DFT results

## C40 NbSi₂ (No. 181), (0001)-oriented surface, slab thickness = 6.6 Å
PBE results
remark: doubtful: it includes the strain energy of another functional's geometry
surface energy γ: 2.23 J/m²

## PtRb₂Cl₃Br₃ (No. 160)
r2SCAN+D3(BJ) results
remark: doubtful: it includes the strain energy of another functional's geometry
formation energy per atom: -1.44 eV per atom

## orthorhombic MgGeN2 (Pna21)
PBEsol results
a: 5.502 Å
cell parameter along the b axis: 6.625 Å
length of lattice vector c: 5.178 Å
calculated density: 4.397 g/cc
mean nearest-neighbor separation: 1.914 Å
min. internuclear distance: 1.855 Å
measured: a = 5.494, b = 6.611, c = 5.166 Å (wurtzite-derived orthorhombic, powder, on the paper's own axes), density 4.41 g/cm³ (X-ray density, X-ray powder diffraction)

## alpha-NaFeO2-type BiKS₂, (11-20)-oriented surface, slab thickness = 10.4 Å
r2SCAN results
surface energy γ: 0.49 J/m²

## HfZrSi2O8 (I-4m2)
PBEsol results
atomic volume: 10.9 Å³/atom

## MoWTe₄ (No. 51), 2D sheet, 1-layer-thick film
vdW-DF2 results
reciprocal of the direction-averaged inverse hole effective mass: 0.625 m_0

## K6InAs3 (P21/m)
r2SCAN+D3(BJ)-ATM results
reciprocal of the direction-averaged inverse hole effective mass: 1.965 m_0

## GaLiNaH₂ (No. 107), Zn_Ga defect, 1 of 5 replaced
PET-OMat-S (machine-learned potential) results
substitution energy: 0.19 eV

## NiPt₂ (No. 164)
WC results
total magnetic moment per atom: 0.44 μ_B/atom

## WMoS4 (P-6m2), As substituting for S (next to 3 W), 1 in 16
rVV10 results
a: 3.234 Å
length of lattice vector c: 12.33 Å
mean dopant-site bond length (CN = 3): 2.570 Å
change in cell volume per atom: 0.263 %

## GeSiO₄ (No. 113), (100)-oriented surface, slab thickness = 8.5 Å
LDA results
surface energy γ: 1.50 J/m²

## Hf2ZrSe6, sheet
PBEsol results
conduction band minimum below the vacuum level: 5.11 eV

## corundum-type In2O3 (R-3c), (0001) surface, 7.3 Å film
HSE06@PBE results
calculated minimum vertical band gap: 2.961 eV
measured: bulk In2O3 (Ia-3): optical gap 3.7 eV (roughly, the onset of strong absorption, above a weak onset, at an unstated temperature)

## MgV2O6 (C2/m), (010) surface, 6.9 Å film
PBEsol results
ionization potential: 7.59 eV

## CuO (No. 186)
LDA (VWN) results
DOS near EF (about ±0.4 eV): 0.997 states/eV per atom

## layered hexagonal AlN
revPBE results
calculated widest band gap in the vicinity of the Fermi level: 3.542 eV
calculated energy gap between occupied and unoccupied states: 3.542 eV
measured: AlN (P63mc): band gap 6.28 eV